Simulation summary

HSE06@PBE gives MgCd₂S₂Se (Cm) (under -2.4% of biaxial strain in the (11-20) plane (on the ordered crystal's own axes)) a computed widest gap in the density of states around EF of 1.958 eV and a computed HOMO-LUMO energy gap ΔEHL of 1.958 eV.
DFT (PBE) predicts that CsRb₃H₄ (Pm-3m) has a computed energy band gap of 2.44 eV.
DFT (PBEsol) predicts that the (001) surface of Sb3N5 (Cmcm) (5.2 Å film) has a WF of 5.30 eV.
r2SCAN meta-GGA gives the layered alpha-lithium aluminate (11-20) surface (14.0 Å film) an IP of 6.06 eV.
r2SCAN meta-GGA predicts that the δ1-molybdenum mononitride (11-20) surface (5.7 Å film) (remark: doubtful: it includes the strain energy of another functional's geometry) has a surface energy σ of 2.03 J m⁻².
HSE06@PBE gives the MgCdSe₂ (110) surface (Pmn2₁) (7.6 Å film) a computed Eg (direct) of 1.966 eV.
DFT (PBEsol) gives the (100) surface of K5Cl3Br2 (Immm) (9.0 Å film) an avg. NN distance rNN of 3.049 angstrom, an extent of the slab's atomic coordinates along the surface normal of 6.920 angstrom and a shortest interatomic distance of 3.006 angstrom.
rev-vdW-DF2 gives Pt₄S₄Se₃Te (P1) a unit-cell edge length a of 3.715 angstrom, a lattice constant b of 6.433 angstrom and a length of lattice vector c of 10.65 angstrom.
DFT-LDA predicts that the (001) surface of VSi2 (Fddd) (6.2 Å film) has an avg. NN distance rNN of 2.452 angstrom, an extent of the slab's atomic coordinates along the surface normal of 4.306 angstrom and a shortest interatomic distance of 2.401 angstrom.
r2SCAN meta-GGA predicts that the (001) surface of Pd2Ni3 (C2/m) (10.9 Å film) has a total magnetic moment per atom of 0.62 μB/atom.
r2SCAN meta-GGA predicts that InGa2Al2Sb5 (Cm) (remark: doubtful: it includes the strain energy of another functional's geometry) has an E_f of -0.23 eV/atom.
revPBE gives a B(Si) center (site 3 of 4) in silica (P1) (1 in 8) a total spin magnetic moment of the cell of 1 μB and a largest atomic spin magnetic moment of 0.375 μB.
HSE06 hybrid DFT predicts that a (111) surface slab of strontium hydride (about 10 Å thick, with Cl for the outermost H) has an IP of 7.08 eV.
DFT (PBEsol) gives the LaPd₂In (10-10) surface (P6₃/mmc) (12.0 Å film) a density of states within about 0.2 eV of the Fermi energy of 0.621 states/eV per atom.
DFT (PBE) predicts that the tantalum diarsenide (100) surface (C2/m) (16.2 Å film) has a WF of 4.88 eV.
DFT-LDA gives a neutral Ti vacancy in TiCrC2 (R-3m) (28-atom cell, from the pure elements) (remark: doubtful: it includes the strain energy of another functional's geometry) a formation energy E_f of 6.07 eV.
DFT (PBEsol) gives the HfSnO₄ (010) surface (Cmmm) (6.9 Å film) (remark: doubtful: it includes the strain energy of another functional's geometry) a surface energy σ of 1.07 J m⁻².
PET-OMAD-S (machine-learned potential) gives an Al(B)× center in AlBSb₂ (R3m) (28-atom cell, from the pure elements) a formation energy E_f of -1.47 eV.
r2SCAN+D3(BJ) gives Al₆P₃Sb₂As (C2) (remark: doubtful: it includes the strain energy of another functional's geometry) a formation energy referenced to the P-4m2 phases of Al₂PSb and Al₂PAs of 5.501 meV per atom.
DFT-LDA gives a sheet of Ge2SiP3 (Cm) (1 layer) a computed Eg (direct) of 1.740 eV.
DFT (PBE) predicts that D023 zirconium trialuminide (I4/mmm) has an E_f of -0.50 eV/atom. Experimentally, it has a formation enthalpy of -206 kJ/mol, or -0.535 eV per atom (at 298 K, by solution calorimetry).
HSE06@PBE gives the (11-20) surface of NaInS2 (R-3m) (3.8 Å film) an EA of 2.96 eV.
DFT (PBEsol) gives Sn2GeSi (P-4m2) a C33 of 87.08 GPa, a C44 of 42.49 GPa, a Hill-averaged Poisson ratio of 0.249 and a Vickers hardness (empirical model) of 5.107 GPa.
PET-OMAD-S (machine-learned potential) gives Sn₂AsP (P4/mmm) a volume of 22.1 Å³ per atom.
HSE06@PBE gives SnGeN₂ (Ima2) a computed energy band gap of 1.09 eV.
r2SCAN+rVV10 gives an isolated sheet of GeSb₂S₂Te₂ (R3m) (1 layer) (remark: doubtful) an EA of 3.81 eV.
PBE+D3(BJ) predicts that a sheet of SnSSe (P21/m) (1 layer) has an E_f of -0.38 eV/atom.
MACE-MPA-0 (machine-learned potential) gives BiSi₂TaO₈ (I-4m2) (remark: without LO-TO splitting) a maximum zone-center phonon frequency (no LO-TO splitting) of 996 cm-1.
DFT (PBEsol) predicts that Ba3Sc2S6 (Fmmm) has a unit-cell edge length a of 6.916 angstrom, a lattice constant b of 6.922 angstrom and a length of lattice vector c of 24.64 angstrom.
HSE06@PBE predicts that Ge₂SSe (Pmc2₁) has a computed Eg (direct) of 1.685 eV. In the lab, Ge2SSe (alloy, Pnma) shows a smallest direct gap of 1.38 eV (polarised absorption and photoreflectance).
DFT (PBE) predicts that the (11-20) surface of Al2CO (P-6m2) (8.6 Å film) has an EA of 2.71 eV.
DFT (PBEsol) gives the beta-germanium nitride (0001) surface (P6₃/m) (4.6 Å film) an IP of 6.14 eV.